- Sr₂IrO₄ [I4/mmm]: PBEsol D(E) averaged from about 0.2 eV below to about 0.2 eV above EF 0.507 states/eV per atom, highest spin moment of any atom 0.000 μB; vs lab value: Sr2IrO4 (tetragonal layered perovskite, I41/acd): ordered moment 0.36 μB (single crystal, for Ir, single-crystal neutron scattering)
- PuZn₂ [Fd-3m]: PBEsol D(E) averaged from about 0.2 eV below to about 0.2 eV above EF 1.766 states/eV per atom, spin polarization near EF 70.38 %, Voigt–Reuss–Hill shear modulus 36.04 GPa, Hill-averaged Young's modulus 93.98 GPa, c11 151.3 GPa, c12 44.18 GPa
- LaGaH₆ [R-3m]: WC D(E) averaged from about 0.2 eV below to about 0.2 eV above EF 0.083 states/eV per atom
- Lu3PBi2 [P-3m1]: vdW-DF D(E) averaged from about 0.2 eV below to about 0.2 eV above EF 0.214 states/eV per atom
- TiCu5 [F-43m], +1.5% uniaxial strain along [110], other dimensions held: HISS D(E) averaged from about 0.2 eV below to about 0.2 eV above EF 0.453 states/eV per atom, strain-induced change in total energy 2.004 meV per atom, uniaxial stress (tension positive) 3.282 GPa
- Mg₂LuAu₂Ga₂ [R-3m], on the lattice of Mg2ScAu2Ga2: EV93 D(E) averaged from about 0.2 eV below to about 0.2 eV above EF 0.357 states/eV per atom
- Ta3Zr2Fe2 [C2/m], -1.2% biaxial strain in the (001) plane: vdW-DF2 D(E) averaged from about 0.2 eV below to about 0.2 eV above EF 0.845 states/eV per atom
- Y6FeBi2 [P-62m], on the lattice of Y6FeSb2: PBEsol D(E) averaged from about 0.2 eV below to about 0.2 eV above EF 1.028 states/eV per atom, spin polarization near EF 8.51 %, highest spin moment of any atom 1.018 μB, magneto-crystalline anisotropy energy per atom (positive values indicate an easy axis) -0.002 meV per atom, magnetocrystalline anisotropy energy density (positive for an easy axis) -0.011 MJ/m³, atomic orbital magnetic moment (most magnetic element) 0.043 μB
- Ti₅Cr [Cmmm], +1.5% shear strain between [001] and [010]: WC D(E) averaged from about 0.2 eV below to about 0.2 eV above EF 1.276 states/eV per atom
- Ni₆ZnIn [P-6m2]: r2SCAN D(E) averaged from about 0.2 eV below to about 0.2 eV above EF 0.832 states/eV per atom, spin polarization near EF -64.17 %, highest spin moment of any atom 0.440 μB
- IrPtNiSi₃ [Pmm2]: LDA D(E) averaged from about 0.2 eV below to about 0.2 eV above EF 0.417 states/eV per atom
- Hf₅Cd₄Al [P4/mmm]: HSE12s+SOC D(E) averaged from about 0.2 eV below to about 0.2 eV above EF 0.755 states/eV per atom
- Co2NiCu [P21/m]: r2SCAN D(E) averaged from about 0.2 eV below to about 0.2 eV above EF 0.878 states/eV per atom, spin polarization near EF -67.65 %, highest spin moment of any atom 1.888 μB
- La₃Mg₄Sc [P4/mmm]: LDA D(E) averaged from about 0.2 eV below to about 0.2 eV above EF 1.045 states/eV per atom
- Y₃Si₂C₂ [I4/mmm]: r2SCAN D(E) averaged from about 0.2 eV below to about 0.2 eV above EF 0.543 states/eV per atom, Voigt–Reuss–Hill shear modulus 44.20 GPa, Hill-averaged Young's modulus 115.6 GPa, c11 179.8 GPa, c12 74.52 GPa, c13 45.14 GPa
- Lu₂SiSe [R-3m]: r2SCAN+D3(BJ)-ATM D(E) averaged from about 0.2 eV below to about 0.2 eV above EF 0.167 states/eV per atom, avg. Fermi velocity vF 5.746 10⁵ m/s
- Zr3S3Se2Te [P3m1], on the lattice of Ti3S3Se2Te: r2SCAN+D3(BJ) D(E) averaged from about 0.2 eV below to about 0.2 eV above EF 0.522 states/eV per atom
- Hf5Zn4Al [P4/mmm]: OFR2 D(E) averaged from about 0.2 eV below to about 0.2 eV above EF 0.422 states/eV per atom
- Cs2GaInI6 [P4/mmm]: r2SCAN D(E) averaged from about 0.2 eV below to about 0.2 eV above EF 0.215 states/eV per atom
- MnPt₂Co [I4/mmm]: PBEsol (remark: not the ground state) D(E) averaged from about 0.2 eV below to about 0.2 eV above EF 1.201 states/eV per atom, avg. Fermi velocity vF 2.659 10⁵ m/s, spin polarization near EF 15.70 %, Voigt–Reuss–Hill shear modulus 105.4 GPa, Hill-averaged Young's modulus 269.4 GPa, c11 282.2 GPa
- 1T-MoS2 [P-3m1]: LDA D(E) averaged from about 0.2 eV below to about 0.2 eV above EF 0.429 states/eV per atom, avg. Fermi velocity vF 3.821 10⁵ m/s
- YRu₂Cd₃ [P6/mmm], at 10 GPa: HISS D(E) averaged from about 0.2 eV below to about 0.2 eV above EF 0.668 states/eV per atom
- Ru₆PtNi₂ [P-3m1], on the lattice of Fe6PtNi2: HSE06 D(E) averaged from about 0.2 eV below to about 0.2 eV above EF 0.859 states/eV per atom
- NbTi3P2 [I4mm]: LDA (remark: doubtful: the average over energy may be far from the value at the Fermi level itself, and can even change the other way) D(E) averaged from about 0.2 eV below to about 0.2 eV above EF 0.662 states/eV per atom